First-principles data

We ran r²SCAN on Nb9Pd25Au2 (C2) (dopants on mutually distant sites) and found that its closest separation of the Au atom pair is 4.812 angstrom.

We ran HSE06 on Ni5As (110) (C2/m) (t_film = 12.2 Å) and found that its work function φ is 4.9 eV.

When CuAlSTe (Cc) is calculated with r²SCAN, the volume is 22 Å³ per atom.

When a selenium dopant on a nitrogen site (Se_N) (next to 1 Ga and 3 In) in ordered In0.5Ga0.5N (R3m) (on 1 of 14 sublattice sites) is calculated with r²SCAN, the calculated maximum bandgap in the neighbourhood of the Fermi energy is 0.309 eV and the calculated gap between the highest occupied and lowest unoccupied levels is 0.000 eV. As measured, In0.5Ga0.5N (alloy, wurtzite, P63mc) has a band gap of 1.75 eV (film, 295 K, optical absorption).